The (0001) face of Te₄O₉ (R3̄) was studied in HSE06, as a correction to r2SCAN+rVV10, where its ionisation energy by HSE06 equals 7.37 eV and its electron affinity by HSE06 at the most stable face equals 3.65 eV.
The (001) face of SnHf₃O₈ (P2) (against: GaAs) was studied in HSE06, as a correction to r2SCAN, where its ionisation energy by HSE06 equals 8.35 eV and its electron affinity by HSE06 equals 2.84 eV.
The (010) surface of Y3GaO6 (Cmc21) was studied in HSE06, as a correction to r2SCAN+rVV10, where its ionisation energy by HSE06 equals 7.80 eV and its electron affinity by HSE06 equals 2.35 eV.
Within HSE06, as a correction to r2SCAN+rVV10, the (100) surface of LiBeBO3 (P-1) is found to have an ionisation energy by HSE06 of 8.04 eV and an electron affinity by HSE06 of -0.18 eV.
Within HSE06, as a correction to r2SCAN+rVV10, the (100) face of ordered Mg₀.₂Hg₀.₄Cd₀.₄Te (I4̄m2) is found to have an ionisation energy by HSE06 of 5.49 eV and an electron affinity by HSE06 of 4.34 eV.
Within HSE06, as a correction to r2SCAN+rVV10, the (100) surface of TbCoO3 (Pnma) (remark: about 0.3 eV more on a face of like energy; 4f levels left out) is found to have an ionisation energy by HSE06 of 7.30 eV and an electron affinity by HSE06 of 4.16 eV.
Within HSE06, as a correction to r2SCAN+rVV10, the (102) surface of defect chalcopyrite ZnGa2Te4 (I-4) is found to have an ionisation energy by HSE06 of 5.58 eV and an electron affinity by HSE06 at the most stable face of 3.93 eV.
Within HSE06, as a correction to r2SCAN+rVV10, the (100) face of InBiTe (Pnma) (atoms: as cut) is found to have an ionisation energy by HSE06 of 4.79 eV and an electron affinity by HSE06 of 3.83 eV.
Within HSE06, as a correction to r2SCAN+U+rVV10, the (01-12) surface of α-Fe2O3 (R-3c) (remark: about 0.8 eV less on a face of like energy) is found to have an ionisation energy by HSE06 of 6.91 eV and an electron affinity by HSE06 at the most stable face of 3.50 eV. As measured, Fe2O3 (hematite (alpha, corundum type), R-3c) has an ionisation energy of 6.6 eV (film, photoelectron spectroscopy). As measured, Fe2O3 (α, R-3c) has an electron affinity of 4.5 eV.
The (110) face of Ga₂MgSiN₄ (I4̄2m) was studied in HSE06, as a correction to r2SCAN+rVV10 (remark: from the mean of two faces 0.9 eV apart), where its ionisation energy by HSE06 equals 6.62 eV and its electron affinity by HSE06 equals 2.21 eV.
Within HSE06, as a correction to r2SCAN+rVV10, the (001) surface of Ga3AlN4 (Pm) is found to have an ionisation energy by HSE06 of 6.52 eV and an electron affinity by HSE06 at the most stable face of 2.61 eV.
The (100) face of InYBa₂Se₅ (Cmc2₁) was studied in HSE06, as a correction to r2SCAN+rVV10, where its ionisation energy by HSE06 equals 5.29 eV and its electron affinity by HSE06 equals 3.25 eV.
The (100) face of La₄O₄Se₃ (Amm2) was studied in HSE06, as a correction to r2SCAN+rVV10 (remark: a learned potential puts a cut that couldn't be used 0.14 J/m² lower), where its ionisation energy by HSE06 equals 4.80 eV and its electron affinity by HSE06 equals 2.82 eV.
Within HSE06, as a correction to r2SCAN+rVV10, the (001) face of CaSb₂F₁₂ (P4̄m2) is found to have an ionisation energy by HSE06 of 12.02 eV and an electron affinity by HSE06 at the most stable face of 4.49 eV.
Within HSE06, as a correction to r2SCAN+rVV10, the (001) surface of LiAlMo2O8 (P-1) (against: CdTe) (remark: about 1.6 eV more on a face of like energy) is found to have an ionisation energy by HSE06 of 8.53 eV and an electron affinity by HSE06 of 3.51 eV.
The (0001) surface of HgC2S2O6F6 (R-3) was studied in HSE06, as a correction to r2SCAN+rVV10, where its ionisation energy by HSE06 equals 8.56 eV and its electron affinity by HSE06 at the most stable face equals 3.29 eV.
The (112̄2) face of NiSrTeO₆ (P312) was studied in HSE06, as a correction to r2SCAN+U+rVV10 (remark: a learned potential puts a cut that couldn't be used 0.14 J/m² lower), where its ionisation energy by HSE06 equals 7.98 eV and its electron affinity by HSE06 at the most stable face equals 4.74 eV.
Within HSE06, as a correction to r2SCAN+rVV10, the (110) face of thortveitite-type In₂Si₂O₇ is found to have an ionisation energy by HSE06 of 8.60 eV and an electron affinity by HSE06 at the most stable face of 3.83 eV.
Within HSE06, as a correction to r2SCAN+rVV10, the (01-12) surface of CdCN2 (R-3m) (atoms: as cut) is found to have an ionisation energy by HSE06 of 5.56 eV and an electron affinity by HSE06 of 1.88 eV.
The (110) surface of Cd3ZnTe4 (I-42m) was studied in HSE06, as a correction to r2SCAN+rVV10, where its ionisation energy by HSE06 equals 5.69 eV and its electron affinity by HSE06 equals 3.86 eV.
Within HSE06, as a correction to r2SCAN+rVV10, the (010) face of GaCsS₂-mC16 is found to have an ionisation energy by HSE06 of 5.45 eV and an electron affinity by HSE06 of 1.03 eV.
Within HSE06, as a correction to r2SCAN+rVV10, the (001) surface of TlDyTe4 (P4/nbm) (remark: 4f levels left out) is found to have an ionisation energy by HSE06 of 3.52 eV and an electron affinity by HSE06 at the most stable face of 3.02 eV.
The (130) face of MgCu₂GeTe₃S (Cm) (against: water) was studied in HSE06, as a correction to r2SCAN+rVV10, where its ionisation energy by HSE06 equals 5.30 eV and its electron affinity by HSE06 equals 4.11 eV.
Within HSE06, as a correction to r2SCAN+U+rVV10, the (112̄0) face of ScNi₂SbO₆ (R3) (remark: from the mean of two faces 0.3 eV apart) is found to have an ionisation energy by HSE06 of 8.03 eV and an electron affinity by HSE06 at the most stable face of 3.55 eV.